Compound & Case & Method & Calculated energy gap [eV] & expt. \\
\hline
chalcopyrite MgSiAs2 & +5.4% [001]/[100] shear strain & DD-RSH-CAM & 1.71 & unstrained MgSiAs2 (I-42d): optical gap = 1.83 eV (at an unstated temperature) \\